CdCrF6 (R-3): theory against experiment

Lattice constant a: calculated: r2SCAN 5.119 Å; PBEsol 5.188 Å | lab: 5.14 Å
Lattice constant c: calculated: r2SCAN 14.08 Å; PBEsol 14.02 Å | lab: 14.075 Å (diffraction)
Volume: calculated: r2SCAN+rVV10 12.69 Å³/atom; LDA+U 12.23 Å³/atom; r2SCAN 13.31 Å³/atom; PBE 14.85 Å³/atom; HISS 14.81 Å³/atom; HSE06 14.66 Å³/atom; r2SCAN+U 13.31 Å³/atom; PET-OMat-S (machine-learned potential) 15.25 Å³/atom; B1WC 14.06 Å³/atom; PBEsol 13.62 Å³/atom | lab: 13.42 Å³/atom (diffraction)